Calculated properties

1. BiAlO₄ (I4₁md, #109): DFT (r2SCAN) enthalpy of formation -1.84 eV/atom
2. NaBi₂InS₄ (Imma, #74): r²SCAN+rVV10 enthalpy of formation -0.64 eV/atom
3. Na2CaTa2O7 (I4/mmm): DFT (r2SCAN) enthalpy of formation -2.92 eV/atom
4. Ti₂Co₃Si (R3̄m, #166): DFT (r2SCAN) enthalpy of formation -0.48 eV/atom
5. NiAs-type aluminium arsenide: DFT (r2SCAN) enthalpy of formation -0.31 eV/atom [experimental value: AlAs (F-43m): formation enthalpy = -116.32 kJ/mol (298.15 K)]
6. Cs₂Sn₂O₃ (C2/c, #15): r²SCAN+rVV10 enthalpy of formation -1.62 eV/atom
7. Li₂AlBS₄ (I4̄, #82): r²SCANh enthalpy of formation -1.20 eV/atom
8. Rb₂SiP₂ (Ibam, #72): r²SCAN+rVV10 enthalpy of formation -0.61 eV/atom
9. Li2PdSi2 (I41/amd): DFT (r2SCAN) enthalpy of formation -0.39 eV/atom
10. Cs₉Mo₆Re₅O₄₀ (P1, #1), spin-unpolarized: DFT (r2SCAN) enthalpy of formation -2.11 eV/atom
11. CdIBr (P3m1, #156): r²SCAN+D4 enthalpy of formation -0.87 eV/atom
12. Th₃AlH (Pm3̄m, #221): DFT (r2SCAN) enthalpy of formation -0.20 eV/atom
13. Li5Pd2Ga (P-4m2): DFT-PBEsol enthalpy of formation -0.40 eV/atom
14. Ti₂ReB₂ (P4/mbm, #127): DFT (r2SCAN) enthalpy of formation -0.90 eV/atom
15. BaGe2As2 (P42mc): DFT (r2SCAN) enthalpy of formation -0.62 eV/atom
16. TlTe (Pm-3m): r²SCAN+rVV10 enthalpy of formation -0.10 eV/atom [experimental value: TlTe (I4/mcm): formation enthalpy = -45 kJ/mol (at 298 K, by electromotive force measurements)]
17. AgGe2P3 (Cc): r²SCAN+rVV10 enthalpy of formation 0.00 eV/atom
18. SrRhH₂ (P4/mmm, #123): DFT (r2SCAN) enthalpy of formation -0.55 eV/atom
19. NiBeSi (F4̄3m, #216): DFT (r2SCAN) enthalpy of formation -0.24 eV/atom
20. InAl₃As₄ (P4̄3m, #215): r²SCAN+rVV10 enthalpy of formation -0.54 eV/atom
21. Rb₂PtP₂ (Cmcm, #63): r²SCAN+rVV10 enthalpy of formation -0.39 eV/atom
22. Gd₂FeH₆ (Fm3̄m, #225): DFT (r2SCAN) enthalpy of formation -0.54 eV/atom
23. KRa₃F₆ (R3̄m, #166): rev-vdW-DF2 enthalpy of formation -3.47 eV/atom
24. MgSb₂Se₄ (Fd3̄m, #227): r²SCAN+rVV10 enthalpy of formation -0.53 eV/atom
25. Zn2TiON2 (Cmc21): DFT (r2SCAN) enthalpy of formation -1.24 eV/atom
26. Mo2TeSe3 (P3m1): optB86b-vdW enthalpy of formation -0.56 eV/atom
27. BaMgSi (Pnma, #62): hybrid DFT (HSE06) enthalpy of formation -0.40 eV/atom
28. Ge₃(BO₃)₂ (R3̄c, #167): r²SCAN+rVV10 enthalpy of formation -1.66 eV/atom
29. rock-salt strontium monoxide (Fm3̄m, #225): optB86b-vdW enthalpy of formation -2.96 eV/atom [experimental value: formation enthalpy = -592 kJ/mol (298 K, Kubaschewski thermochemical tables)]
30. Sr₂Pd₁₈Sb₃P₇ (P3m1, #156): DFT (r2SCAN) enthalpy of formation -0.61 eV/atom
31. K₂CuVS₄ (Fddd, #70): DFT (r2SCAN) enthalpy of formation -1.18 eV/atom
32. LaBiHI2 (R-3m): DFT (r2SCAN) enthalpy of formation -1.19 eV/atom